| crystal | symmetry | system | theory | volume per atom [Å³ per atom] | measured |
|---|---|---|---|---|---|
| Sb2Te3 | R-3m, no. 166 | P = 3 GPa | PBE+D3(BJ) | 29.7 | Sb2Te3 (R-3m) at ambient pressure: volume = 31.24 Å³/atom (diffraction) |